First-principles data

At the DFT (r2SCAN) level, BiInS₂ (C2/m, monoclinic) shows an electronic DOS in a window of about ±0.4 eV centered on the Fermi energy of 0.136 states/eV per atom.
According to BEEF-vdW, In₃MgSr (I-4m2, tetragonal) has an electronic DOS in a window of about ±0.2 eV centered on the Fermi energy of 0.283 states/eV per atom.
According to HSE06+D3, 3R-MoS2 (R3m) (-2% uniaxial strain along [1-100]) has a calculated band-gap energy of 1.62 eV.
At the Stillinger-Weber (force field) level, Hg₅SSeTe₃ (R3m, rhombohedral) shows a cell volume per atom of 30.6 Å³ per atom.
According to hybrid DFT (HSE06), CrPdNi4 (F-43m) (on the lattice of WPdNi4) has a min. optical phonon freq. at Γ (imag. as negative) of 77.04 1/cm.
According to DFT (LDA), Hf3Te2 (I4/mmm) (+4.5% uniaxial strain along [100]) has a calculated band-gap energy of 0.00 eV.
At the HISS level, AlTlCu₂SeS₃ (P1, triclinic) shows a cell volume per atom of 21.0 Å³ per atom.
At the rSCAN level, MgGaPd2 (Fm-3m) shows a cell volume per atom of 14.9 Å³ per atom.
According to HSEsol, BiVO4 (I41/a) (on the lattice of YVO4) (remark: without LO-TO splitting) has a highest optical phonon frequency at Γ of 900 1/cm. When unstrained BiVO4 (monoclinic fergusonite-type (scheelite-derived), C2/c) is measured, the highest zone-centre phonon is 830 cm⁻¹ (single crystal, 300 K, Raman spectroscopy).
According to hybrid DFT (HSE06), Na₂GeBrCl₃ (Amm2, orthorhombic) has an average distance from Cl to its 4 nearest neighbors of 2.788 Å.
According to hybrid DFT (HSE06), Zn₅MgS₄Se₂ (P3m1, trigonal) (-2% biaxial strain in the (0001) plane) has a calculated band-gap energy of 2.77 eV.
According to DFT-PBEsol, GaCa₄P (P4/mmm, tetragonal) (remark: doubtful) has a resistivity ρ at 300 K of 104.7 micro-ohm cm.
At the DFT (r2SCAN) level, In₃Y₂La (P4/mmm, tetragonal) shows a formation energy from the elements of -0.64 eV per atom.
According to rVV10, ScYLi₂I₈ (C2/m, monoclinic) has a hole effective mass m_h* harmonically averaged over directions of 0.699 m0, a polycrystalline shear modulus in the Voigt-Reuss-Hill approximation of 8.17 GPa, a modulus of elasticity (Hill average) of 21.12 GPa, a maximum zone-centre vibrational frequency of the computational cell of 259.7 1/cm, an alloy formation enthalpy from the P2/m parent compounds LiYI₄ and LiScI₄ of 1.791 meV/atom and a Poisson's ratio (Voigt–Reuss–Hill average) of 0.292.
At the hybrid DFT (HSE06) level, W₃S₈O (Cmmm, orthorhombic) (at 8 GPa) shows a calculated band-gap energy of 0.00 eV.
At the MACE-MPA-0 (machine-learned potential) level, In₂Bi₂S₃O₃ (P1, triclinic) shows an isotropic aggregate V_S of 1.841 km s⁻¹ and a Debye temperature from elastic constants of 225.2 K.
At the r²SCAN+D3(BJ) level, Ga₂In₂TeSe₅ (Cm, monoclinic) (remark: doubtful) shows a hole effective mass m_h* harmonically averaged over directions of 0.756 m0.
According to DFT-PBEsol, CaAsPN₄ (Cc, monoclinic) has an average high-frequency dielectric constant of 4.915 and a zero-frequency electronic refractive index (directional average) of 2.217.
At the DFT-PBEsol level, Ta3Nb5Au2 (Amm2) shows a cell volume per atom of 17.4 Å³ per atom.
At the hybrid DFT (HSE06) level, AgPd₂Hf (P4/mmm, tetragonal) shows a min. optical phonon freq. at Γ (imag. as negative) of 37.23 1/cm.
At the WC level, D022 VNi3 (I4/mmm) (remark: doubtful: the average over energy may be far from the value at the Fermi level itself, and can even change the other way) shows an electronic DOS in a window of about ±0.2 eV centered on the Fermi energy of 0.671 states/eV per atom.
According to DFT-PBEsol, Ga2CS (I-42d) (-2.4% biaxial strain in the (100) plane) (remark: without LO-TO splitting) has a highest optical phonon frequency at Γ of 712 1/cm.
According to DFT (r2SCAN), CaSr₂GeO (P4/mmm, tetragonal) has a maximum zone-centre vibrational frequency of the computational cell of 383.7 1/cm.
According to PET-OMat-S (machine-learned potential), GaSc₂YN₄ (Cmmm, orthorhombic) (-2.4% biaxial strain in the (001) plane, other dimensions held) has a strain energy per atom of 18.87 meV/atom and a mean biaxial stress (tension positive) of -11.10 GPa.